We ran GAM on InGa3PSb3 (P3m1) and found that its mean atomic volume is 30.5 Å³ per atom. We ran r2SCAN on SrMoF6 (C2/m) (-0.75% biaxial strain in the (100) plane) (remark: doubtful: it relaxed to a cell whose proportions differ from the given one's by over 8%) and found that its mean atomic volume is 14.0 Å³ per atom. When brownmillerite barium indate is calculated with HSE06, the mean atomic volume is 17.0 Å³ per atom. In experiments on Ba2In2O5 (Ima2), the volume is 16.97 Å³/atom (diffraction). We ran r2SCAN on MgCuNi2C (P4/mmm) and found that its mean atomic volume is 11.2 Å³ per atom. When Na2Ag3F4Br (Cm, No. 8) is calculated with HSE06, the mean atomic volume is 17.3 Å³ per atom. We ran AM05 on NbV5 (P-3m1, No. 164) and found that its mean atomic volume is 13.8 Å³ per atom. We ran OFR2 on BaAgGa3 (I4mm, No. 107) (biaxially strained by +2.4% in the (001) plane) and found that its mean atomic volume is 22.9 Å³ per atom. We ran HSEsol+SOC on MgHgBeS3 (Imm2, No. 44) (biaxially strained by -3% in the (001) plane) and found that its mean atomic volume is 19.5 Å³ per atom. When Sr5Te3SSe (Cm) is calculated with PBEsol, the mean atomic volume is 32.8 Å³ per atom. We ran r2SCAN on Cd4S2TeSe (I-4m2) and found that its mean atomic volume is 23.0 Å³ per atom. We ran OFR2 on LaAg2Al2 (I4/mmm) and found that its mean atomic volume is 21.0 Å³ per atom. When BN (Fmm2) is calculated with r2SCAN+rVV10, the mean atomic volume is 8.9 Å³ per atom. Measurements on BN (F-43m) find a volume of 5.91 Å³/atom (diffraction). When rutile tin dioxide (biaxially strained by -0.75% in the (100) plane) is calculated with PET-OMat-S+D3(BJ) (machine-learned potential), the mean atomic volume is 12.4 Å³ per atom. Measurements on unstrained SnO2 (P42/mnm) find a volume of 11.92 Å³/atom (diffraction). When Zr4S7Te (R3m) is calculated with PET-OMat-S (machine-learned potential), the mean atomic volume is 24.9 Å³ per atom. We ran WC on Y2GeS (R-3m) and found that its mean atomic volume is 22.5 Å³ per atom. When Au3Cu (Pm-3m) is calculated with PET-OMAD-S (machine-learned potential), the mean atomic volume is 15.6 Å³ per atom. Experiment gives Au3Cu (Pm-3m) a volume of 15.58 Å³/atom (diffraction). We ran rigid-ion Morse (force field) on tristrontium aluminate (I4/mmm, No. 139) (at 6 GPa) and found that its mean atomic volume is 12.5 Å³ per atom. When Ru2O5 (C2/m) is calculated with HSE03, the mean atomic volume is 12.4 Å³ per atom. We ran mBEEF on NbFePtPd (I-4m2, No. 119) and found that its mean atomic volume is 14.5 Å³ per atom. We ran rMS-RPBEl on PdNiGe (P4/nmm, No. 129) (uniaxial [001] strain of -1%) and found that its mean atomic volume is 13.4 Å³ per atom. We ran PBEsol on MoWN4 (Pmm2, No. 25) and found that its mean atomic volume is 9.4 Å³ per atom. We ran HSE06 on InB2N3 (P3m1, No. 156) and found that its mean atomic volume is 8.7 Å³ per atom. We ran PET-OMat-S (machine-learned potential) on HfRh2Zn (Immm, No. 71) and found that its mean atomic volume is 15.4 Å³ per atom. We ran PBEsol on cubic thorium dioxide (uniaxial [111] strain of -0.75%) and found that its mean atomic volume is 14.3 Å³ per atom. When unstrained ThO2 (Fm-3m) is measured, the volume is 14.57 Å³/atom (diffraction).